With HSE06 hybrid DFT, we obtain for K2CuMnCl6 (No. 55) a calculated E_g^dir of 0.37 eV.
Calculations on KAg2SbS4 (No. 121) with r2SCAN+rVV10 yield a calculated E_g^dir of 1.34 eV.
With HSE06 hybrid DFT, we obtain for KSiBO4 (R3) a calculated E_g^dir of 7.19 eV.
Calculations on AgBiHf2O6 (No. 31) with r2SCAN meta-GGA yield a calculated E_g^dir of 3.35 eV.
Calculations on PbLuO2F (No. 14) with HSE06 hybrid DFT yield a calculated E_g^dir of 4.07 eV.
Calculations on CrAsO4 (Pnma) with r2SCAN meta-GGA yield a calculated E_g^dir of 2.35 eV.
Calculations on delafossite YCuO2 (No. 166) with HSE06 hybrid DFT yield a calculated E_g^dir of 4.01 eV.
Calculations on ordered CsI0.8Br0.2 (No. 83) with HSE06 hybrid DFT yield a calculated E_g^dir of 5.03 eV.
Calculations on CsH (No. 140) with HSE06 hybrid DFT yield a calculated E_g^dir of 3.55 eV. When CsH (Fm-3m) is measured, the band gap is 4.4 eV (at zero pressure).
Calculations on Tl2CoF5 (No. 123) with r2SCAN+U yield a calculated E_g^dir of 1.83 eV.
Calculations on Pd3Br2Cl4 (No. 12) with r2SCAN meta-GGA yield a calculated E_g^dir of 1.06 eV.
Calculations on Mn3Se2S (No. 63) with r2SCAN meta-GGA yield a calculated E_g^dir of 1.61 eV.
Calculations on MnSc2Se4 (Fd-3m) with r2SCAN+rVV10 yield a calculated E_g^dir of 1.24 eV.
Calculations on PbVO3 (P4mm) with HSE06 hybrid DFT yield a calculated E_g^dir of 3.24 eV.
Calculations on FePSe (P21/c) with HSE06 hybrid DFT yield a calculated E_g^dir of 1.20 eV.
With r2SCAN meta-GGA, we obtain for diaspore-type Fe(OH)F a calculated E_g^dir of 1.03 eV.
With r2SCAN meta-GGA, we obtain for NiMnO3 (No. 182) a calculated E_g^dir of 1.09 eV. In experiments on NiMnO3 (rhombohedral, R-3), the band gap is 2.2 eV (nanostructure, UV-visible absorption).
With DFT (PBE), we obtain for orthorhombic SrH2 a calculated E_g^dir of 3.85 eV.
Calculations on AuTeI (No. 14) with HSE06+D3 yield a calculated E_g^dir of 1.35 eV and a volumetric mass density of 8.25 g/cc. Measurements on it find an optical gap of 0.9 eV (approximate value, spectral reflectance).
Calculations on NaIrSe2 (R-3m) with r2SCAN+rVV10 yield a calculated E_g^dir of 1.18 eV.
Calculations on Ra2SnCl6 (No. 157) with HSE06 hybrid DFT yield a calculated E_g^dir of 5.12 eV.
Calculations on Cs2KTlF6 (Fm-3m) with HSE06 hybrid DFT yield a calculated E_g^dir of 6.07 eV.
Calculations on MnTcF6 (No. 102) with HSE06 hybrid DFT yield a calculated E_g^dir of 3.88 eV.
Calculations on Na2SiSe3 (Ama2) with r2SCAN meta-GGA yield a calculated E_g^dir of 1.04 eV.
Calculations on Ca2H(BH4)3 (No. 6) with HSE06 hybrid DFT yield a calculated E_g^dir of 5.40 eV.
With HSEsol, we obtain for Al2Se3 (No. 4) a calculated E_g^dir of 2.92 eV and a volumetric mass density of 3.96 g/cc. Experimentally, Al2Se3 (defect wurtzite, P63mc) has a band gap of 3.1 eV (300 K) and a density of 3.91 g/cm³.
With HSE06 hybrid DFT, we obtain for LiC6I (No. 156) a calculated E_g^dir of 0.19 eV.
With r2SCAN+U, we obtain for MnHfO3 (R3c) a calculated E_g^dir of 3.71 eV and a calculated E_g^SOC of 3.69 eV.
Calculations on Cu3SbS4 (Pmn21) with HSE06 hybrid DFT yield a calculated E_g^dir of 0.48 eV. As measured, Cu3SbS4 (famatinite, I-42m) has a band gap of 0.74 eV (298 K).
With r2SCAN+U, we obtain for MgFe(SO4)2 (No. 12) a calculated E_g^dir of 3.69 eV.
Calculations on TlYSe4 (No. 125) with HSE06 hybrid DFT yield a calculated E_g^dir of 2.17 eV.
Calculations on ordered In0.5Ga0.5S (No. 160) with r2SCAN+rVV10 yield a calculated E_g^dir of 1.45 eV.